Computed values

In experiments on BN (hexagonal (layered), P63/mmc), the smallest direct gap is 6.42 eV (film, 300 K, photocurrent excitation spectroscopy). DD-r²SCANH predicts that BN (F-43m) has a computed lowest direct bandgap of 11.44 eV.

DD-RSH-CAM predicts that anti-Ruddlesden-Popper Ca4Sb2O (I4/mmm, No. 139) has a computed lowest direct bandgap of 1.951 eV.

DFT-PBEsol gives CdInPSe (R3m) (-4.5% uniaxial strain along [0001], other dimensions held) a computed lowest direct bandgap of 0.475 eV.

DFT-r2SCAN gives Ca6S5Te (C2/m, No. 12) a computed lowest direct bandgap of 2.923 eV.